Simulation summary

HSE06 run on KMnCl3 [P-1], neutral Cl vacancy (site 1 of 3), 30-atom cell finished: theoretical maximum bandgap in the neighbourhood of the Fermi energy = 3.019 eV, theoretical HOMO-LUMO gap = 1.160 eV, total spin magnetic moment of the cell = 1 μB, largest atomic spin magnetic moment = 4.485 μB
WC run on MgCa2BaSe4 [Cmcm] finished: theoretical maximum bandgap in the neighbourhood of the Fermi energy = 2.032 eV, theoretical HOMO-LUMO gap = 2.032 eV
vdW-DF2 run on BaBr2F8 [I-4], neutral F vacancy (site 1 of 4), 44-atom cell finished: theoretical maximum bandgap in the neighbourhood of the Fermi energy = 2.115 eV, theoretical HOMO-LUMO gap = 1.008 eV
HSE06+D3(BJ) run on silicon phosphide [P-3m1], neutral native Si interstitial, 36-atom cell finished: theoretical maximum bandgap in the neighbourhood of the Fermi energy = 0.520 eV, theoretical HOMO-LUMO gap = 0.000 eV; vs measured: undoped SiP (Cmc21): band gap 1.71 eV
HISS run on Bi2MnGeS6 [R3] (remark: not the ground state) finished: theoretical maximum bandgap in the neighbourhood of the Fermi energy = 0.959 eV, theoretical HOMO-LUMO gap = 0.136 eV, largest atomic spin magnetic moment = 4.296 μB
r²SCAN run on SnThRb2S4 [P2/m], neutral Sn-site vacancy, 32-atom cell finished: theoretical maximum bandgap in the neighbourhood of the Fermi energy = 0.982 eV, theoretical HOMO-LUMO gap = 0.874 eV
r²SCAN run on Na2Li2ZrO4 [C2/m], neutral Li vacancy, 27-atom cell finished: theoretical maximum bandgap in the neighbourhood of the Fermi energy = 4.069 eV, theoretical HOMO-LUMO gap = 0.000 eV
LDA run on Ni2CoNaO6 [C2/m] finished: theoretical maximum bandgap in the neighbourhood of the Fermi energy = 0.763 eV, theoretical HOMO-LUMO gap = 0.763 eV
r2SCAN0 run on ordered In0.8Ga0.2As [Cm] finished: theoretical maximum bandgap in the neighbourhood of the Fermi energy = 1.484 eV, theoretical HOMO-LUMO gap = 1.484 eV; vs measured: In0.8Ga0.2As (alloy, zinc blende, F-43m): band gap 0.56 eV (film, 77 K, photoluminescence)
r2SCAN+D3(BJ)-ATM run on ZrLa2SrO6 [R3], N substituting for O (next to 1 Zr), 16.7% N finished: theoretical maximum bandgap in the neighbourhood of the Fermi energy = 2.709 eV, theoretical HOMO-LUMO gap = 0.918 eV
N12 run on Co2PbF6 [P-31m] (remark: doubtful) finished: theoretical maximum bandgap in the neighbourhood of the Fermi energy = 0.988 eV
r2SCANh run on AgGaTe2 [I-42d], Li substituting for Ag, 1 in 8 finished: theoretical maximum bandgap in the neighbourhood of the Fermi energy = 1.412 eV, theoretical HOMO-LUMO gap = 1.412 eV; vs measured: undoped AgGaTe2 (chalcopyrite, I-42d): band gap 1.32 eV (298 K, direct)